InAl2GaAs2Sb2 in Cm was studied in PET-MAD-S 1.6 (machine-learned potential), where its cell volume per atom equals 27.3 Å³/atom. Co$_{7}$Pt in P-6m2 was studied in r²SCAN, where its cell volume per atom equals 11.4 Å³/atom. Mg$_{3}$Sn$_{2}$ZnO$_{6}$ in P4mm was studied in rev-vdW-DF2, where its cell volume per atom equals 16.4 Å³/atom. In experiments on Na2UO4 (Pccn), the volume is 14.49 Å³/atom (diffraction). Within PET-OMat-S (machine-learned potential), Na2UO4 in Pbam is found to have a cell volume per atom of 14.5 Å³/atom. Ti3Ga2 in P4/mbm was studied in LDA, where its cell volume per atom equals 15.4 Å³/atom. Within PBEsol, MnIrCoAl in P4/nmm ([001] axis strained uniaxially by +2.4%) is found to have a cell volume per atom of 12.6 Å³/atom. MnCo$_{2}$In$_{3}$ in P4/mmm was studied in LDA, where its cell volume per atom equals 14.5 Å³/atom. PdCu$_{15}$ in P-6m2 was studied in HSE06, where its cell volume per atom equals 12.3 Å³/atom. Ti$_{7}$W$_{5}$ in Cmmm ((001) biaxial strain, ε = -3%) was studied in EAM (force field), where its cell volume per atom equals 16.4 Å³/atom. Within HSE03, AuAg in I4$_{1}$/amd (relaxed from I41/amd) is found to have a cell volume per atom of 17.7 Å³/atom. La2FeCoO6 in R-3 was studied in PBEsol, where its cell volume per atom equals 11.1 Å³/atom. Experimentally, unstrained InSb (F-43m) has a volume of 33.85 Å³/atom (diffraction). Within SCAN, wurtzite InSb in P63mc (+1.2% uniaxial strain along [0001]) is found to have a cell volume per atom of 35.0 Å³/atom. Within PBEsol, Cu$_{4}$Al in P2$_{1}$3 is found to have a cell volume per atom of 12.2 Å³/atom. Cs$_{2}$RbCrF$_{6}$ in Fm-3m was studied in HSE06, where its cell volume per atom equals 19.8 Å³/atom. Within PBEsol, Co$_{2}$NiAl$_{5}$ in I4mm ([100] axis strained uniaxially by +1.2%) is found to have a cell volume per atom of 12.4 Å³/atom. Within PBEsol, Hf$_{2}$TiSiO$_{8}$ in P2/m (at 9 gigapascals) is found to have a cell volume per atom of 10.5 Å³/atom.